Ge2CO6 (No. 5) by DFT-PBEsol → transverse speed of sound in a polycrystal 3.076 km/s, elastic Debye temperature 456.6 K
GaAl3P2Sb2 (P-4m2) by r²SCAN+D3(BJ) → transverse speed of sound in a polycrystal 3.228 km/s, elastic Debye temperature 369.7 K
wurtzite AlAs (P63mc) by DFT-PBEsol → transverse speed of sound in a polycrystal 3.208 km/s, elastic Debye temperature 374.5 K [measured: AlAs (sphalerite, F-43m): Debye temperature = 417 K]
yttrium antimonide (No. 216) by DFT-r2SCAN → transverse speed of sound in a polycrystal 1.087 km/s, elastic Debye temperature 106.2 K
SnSi3 (Cmcm) by DFT-r2SCAN → transverse speed of sound in a polycrystal 3.835 km/s, elastic Debye temperature 441.8 K
wurtzite lithium bromide (No. 186) by PBE+D3(BJ) → transverse speed of sound in a polycrystal 1.373 km/s, elastic Debye temperature 158.9 K [measured: LiBr (Fm-3m): transverse speed of sound = 2.07 km/s (at 298 K), Debye temperature = 340 K]
Al2SbAs (No. 115) by DFT-PBE → transverse speed of sound in a polycrystal 2.935 km/s, elastic Debye temperature 324.7 K
α-germanium by Tersoff (force field) → transverse speed of sound in a polycrystal 3.296 km/s, elastic Debye temperature 382.9 K [measured: transverse speed of sound = 3.1 km/s (293 K), Debye temperature = 374 K (diamond, 300 K)]
Ge5SSe2Te2 (P1) by SevenNet-l3i5 (machine-learned potential) → transverse speed of sound in a polycrystal 1.556 km/s, elastic Debye temperature 175.5 K
InAlBi2 (No. 38) by DFT-r2SCAN → transverse speed of sound in a polycrystal 1.669 km/s, elastic Debye temperature 181.2 K
NbTiAlC (No. 187) by PET-OMAD-S (machine-learned potential) → transverse speed of sound in a polycrystal 4.460 km/s, elastic Debye temperature 610.0 K
hcp elemental silver by DFT-r2SCAN → transverse speed of sound in a polycrystal 1.708 km/s, elastic Debye temperature 221.4 K [measured: Ag (Fm-3m): transverse speed of sound = 1610 m/s (298 K), Debye temperature = 216 K (single crystal, from elastic constants, from literature single-crystal elastic constants)]